compound  symmetry  system  experiment  theory  result
O6TaV2  P1  -  -  hybrid DFT (HSE06)  electronic permittivity 5.08; refractive index 2.25; birefringence 0.165; reflectance below the gap 0.149; electronic polarisability 14.1 Å³ per formula unit
As4BeSi2Zn  I-4  p-type transport  -  r2SCAN with spin–orbit coupling  Seebeck coefficient at 900 K (doping 1e+18 per cm³) 654 μV/K; Seebeck coefficient at 900 K (doping 1e+19 per cm³) 458 μV/K; Seebeck coefficient at 900 K (doping 1e+20 per cm³) 269 μV/K; Seebeck coefficient at 900 K (doping 1e+21 per cm³) 119 μV/K
AlGd3S7Zn  P6_3  absolute temperature 600 K  -  DFT (r2SCAN)  frequency below which heat is carried in 100 nm grains (50%) 42 cm-1; frequency below which heat is carried in 100 nm grains (90%) 106 cm-1
AgIn5Te8  P-42m  absolute temperature 300 K  thermal conductivity 1.08 W/(m K) (polycrystal, 295 K, laser flash)  r2SCAN+rVV10  lattice thermal conductivity 1.8 W/(m K); isotopically pure lattice thermal conductivity 1.8 W/(m K); lattice thermal conductivity in 100 nm grains 1.2 W/(m K); lattice thermal diffusivity 1.6 mm²/s; isochoric heat capacity 1.16 MJ/(m³ K); heat capacity weighted anharmonic linewidth percent of frequency 1.7